First-principles data

formula	symmetry	system	experimental value	method	average volume per atom [A^3/atom]
TiGeSi	F222	-	-	DFT-PBEsol	14.6
Al3InN2As2	P3m1	P3m1 order with 22% unlike pairs	-	DFT-PBE	17.9
SnHfS4	I-4m2	-	-	DFT-PBE	26.0
Au4NCl	I-4m2	-	-	PET-MAD-S 1.6 (machine-learned potential)	18.5
Ca2BiNbO6	I4/m	-	-	SevenNet-l3i5 (machine-learned potential)	14.5
ScGe2SbTe5	P3m1	-	-	rev-vdW-DF2	29.1
Ga2BP3	P3m1	-	-	DFT (r2SCAN)	17.6
MgZn	P4/mmm	-	-	DFT-PBE	18.0
LiZn	Pm-3m	-	LiZn (Fd-3m): volume 15.14 Å³/atom (diffraction)	DFT-PBEsol	14.0
Ca2TiMnO6	P4/mmm	-	-	DFT-PBEsol	10.8
AlGaIn2N4	P3m1	biaxially strained by -1.6% in the (0001) plane	-	DFT-PBEsol	12.9
Sn2GeSiO8	P2/m	+1.5% biaxial strain in the (001) plane	-	PET-MAD-S 1.6 (machine-learned potential)	10.4